Simulation summary

Q: What does DFT (PBEsol) give for V$_{14}$Cd$_{3}$C$_{7}$ (vanadium cadmium carbide) (P$\bar{3}$m1)?
A: The volume is 11.7 Å³ per atom.

Task: estimate the r2SCAN meta-GGA result for Mg3AsN (Pnma).
Answer: volume 14.8 Å³ per atom

Task: estimate the r2SCAN+rVV10 result for Sc$_{3}$SbTe$_{2}$ (Immm).
Answer: volume 25.2 Å³ per atom

Q: What does r2SCAN meta-GGA give for Ni$_{2}$CuZn$_{2}$Ga intermetallic (P4/mmm)?
A: The volume is 12.0 Å³ per atom.

Task: estimate the vdW-DF3-opt2 result for YGeTe (P$\bar{3}$m1).
Answer: volume 28.2 Å³ per atom

Q: What does r2SCAN+rVV10 give for NaTlF$_{4}$ (sodium thallium fluoride) (P3)?
A: The volume is 11.7 Å³ per atom.

Q: What does r2SCAN meta-GGA give for VNiB (vanadium nickel boride) (Cmcm)?
A: The volume is 9.5 Å³ per atom.

Task: estimate the r2SCAN+rVV10 result for W$_{4}$La$_{12}$O$_{25}$Cl$_{10}$ (P1).
Answer: volume 16.1 Å³ per atom

Task: estimate the r2SCAN+U result for AuMn$_{2}$LaTe$_{2}$O$_{12}$ (C2/c).
Answer: volume 12.9 Å³ per atom

Q: What does HSE06+D3 give for Al$_{3}$CsSb$_{2}$Te$_{2}$ (P4$_{2}$/mmc)?
A: The volume is 31.4 Å³ per atom.

Q: What does r2SCAN meta-GGA give for MnFeAl$_{4}$ intermetallic (P4/mmm) (spin-unpolarized)?
A: The volume is 12.7 Å³ per atom.

Q: What does r2SCAN+D4 give for Nb$_{4}$Ti$_{2}$N$_{3}$I$_{2}$Cl$_{4}$ (C2/m)?
A: The volume is 18.6 Å³ per atom.

Task: estimate the r2SCAN meta-GGA result for CaBaLiRbH$_{6}$ (F$\bar{4}$3m).
Answer: volume 15.5 Å³ per atom

Q: What does r2SCAN meta-GGA give for Zr$_{16}$Cu$_{7}$N$_{16}$Se$_{12}$ (Pm)?
A: The volume is 15.5 Å³ per atom.

Q: What does r2SCAN meta-GGA give for Mg$_{21}$O$_{20}$ (magnesium oxide) (Pmmm)?
A: The volume is 11.1 Å³ per atom.

Q: What does r2SCAN+rVV10 give for Th$_{3}$PaC$_{4}$ (thorium protactinium carbide) (C2/m)?
A: The volume is 18.4 Å³ per atom.

Task: estimate the DFT-LDA result for PbTl$_{15}$Au$_{31}$NiSb$_{2}$As$_{2}$P$_{28}$ (Pm).
Answer: volume 20.6 Å³ per atom

Q: What does r2SCAN meta-GGA give for HfTa$_{3}$C$_{4}$ (hafnium tantalum carbide) (Pm$\bar{3}$m)?
A: The volume is 11.4 Å³ per atom.

Task: estimate the HSE06+D3 result for Bi$_{4}$CuNiMg$_{2}$Sm$_{2}$ (R3m).
Answer: volume 24.1 Å³ per atom

Task: estimate the r2SCAN+rVV10 result for AgSi2P3 (Cmc21).
Answer: volume 19.3 Å³ per atom

Task: estimate the HSE06+D3 result for MgSnS2 (Cmc21).
Answer: volume 23.3 Å³ per atom

Task: estimate the r2SCANh result for La$_{8}$BiGa$_{15}$O$_{36}$ (lanthanum bismuth gallium oxide) (Cm).
Answer: volume 13.3 Å³ per atom

Experimentally, Li2MoO4 (R-3) has a volume of 13.49 Å³/atom (150 K, diffraction).
Task: estimate the r2SCAN+U+rVV10 result for Li2MoO4 (Fd-3m).
Answer: volume 10.5 Å³ per atom

When IrSbS (Pca21) is measured, the volume is 18.23 Å³/atom (diffraction).
Q: What does r2SCAN+rVV10 give for IrSbS (Pmn2$_{1}$)?
A: The volume is 19.2 Å³ per atom.

Q: What does r2SCAN meta-GGA give for Y$_{5}$SiSe$_{4}$ (Immm)?
A: The volume is 24.2 Å³ per atom.

Task: estimate the r2SCAN meta-GGA result for Li$_{2}$MgHf$_{2}$N$_{4}$ (lithium magnesium hafnium nitride) (P3m1).
Answer: volume 11.1 Å³ per atom

Q: What does r2SCAN meta-GGA give for Sc$_{4}$Ta$_{3}$C$_{7}$ (scandium tantalum carbide) (P2/m) (spin-unpolarized)?
A: The volume is 12.1 Å³ per atom.

Q: What does r2SCAN+rVV10 give for Pd$_{2}$GaAlGe$_{4}$Ir$_{4}$Te$_{6}$ (P2$_{1}$)?
A: The volume is 20.3 Å³ per atom.

Q: What does r2SCAN meta-GGA give for Zn$_{3}$Al$_{3}$O$_{8}$ (zinc aluminum oxide) (R$\bar{3}$m)?
A: The volume is 9.7 Å³ per atom.

Q: What does r2SCAN meta-GGA give for Ba3LaBC25F5 (P3)?
A: The volume is 11.7 Å³ per atom.

Task: estimate the r2SCAN meta-GGA result for Zr$_{2}$Sc$_{4}$BaGeC$_{4}$ (P2$_{1}$/m).
Answer: volume 20.6 Å³ per atom

Q: What does r2SCAN+rVV10 give for KZr$_{2}$In$_{3}$ intermetallic (I4/mmm)?
A: The volume is 30.8 Å³ per atom.